Simulation summary

With GGA-PBE, we obtain for the (001) facet of PdPtSi2 [P2_1/m] (6.1 Å thick film) an E_vac − E_F of 4.6 eV. With GGA-PBE, we obtain for the (001) surface of orthorhombic CoTe2 [Pnnm] (5.9 Å film) an E_vac − E_F of 4.7 eV. Calculations on Pb substituting for In in InGa3Se3S [P3m1] (1 in 4) with vdW-DF (remark: doubtful: the moment doesn't fit the electron count, so bands are partly filled on this k-mesh) yield a net spin magnetization integrated over the cell of 0.556 μ_B and a largest atomic spin magnetic moment of 0.144 μ_B. With GGA-PBEsol, we obtain for a neutral scandium vacancy in AlInScN3 [P3m1] (24-atom cell, μ_i = μ_i(pure element)) (remark: doubtful: it includes the strain energy of another functional's geometry) a formation energy E_f of 8.9 eV. Calculations on a film with its surfaces parallel to the (001) planes of CuBa2O3 (≈13-Å-thick layer with the outermost Ba substituted by Pb, indices in the ordered crystal's lattice basis) with DFT-LDA yield an E_vac − E_F of 4.2 eV. Calculations on MgZn3O4 [P-4m2] with B3LYP yield a computed largest E_g near the Fermi energy of 3.347 eV and a computed electronic gap between occupied and empty levels of 3.347 eV. When Mg0.25Zn0.75O (alloy, wurtzite, P63mc) is measured, the band gap is 3.8 eV (film, 300 K, optical absorption). Calculations on the (001) facet of Fe2BaSe3 [Pnma] (8.9 Å thick film) with SevenNet-0 (machine-learned potential) (remark: not the ground state) yield a surface energy γ of 0.4 J/m^2. With GGA-PBEsol, we obtain for ordered Hf0.5Zr0.5Si [Pmc2_1] a mean atomic volume of 17 Å³ per atom. With GGA-PBEsol, we obtain for the (11-20) surface of Ca2N [R-3m] (3.6 Å film) (remark: doubtful) an electronic density of states near the Fermi level (within about 0.2 eV) of 0.350 states/eV per atom. With DFT-LDA, we obtain for P substituting for Si (next to 2 C) in GeSi3C3Sn [Cm] (8.33% P) an electronic density of states near the Fermi level (within about 0.4 eV) of 0.112 states/eV per atom. Calculations on the (010) facet of CdSb-type ZnAs (11.0 Å thick film) with vdW-DF2 yield an EA of 4.2 eV. With GGA-PBEsol, we obtain for Bi substituting for Ge (site 1 of 3) in SnSi2Ge3 [P3m1] (1 in 12) an electronic density of states near the Fermi level (within about 0.4 eV) of 0.160 states/eV per atom.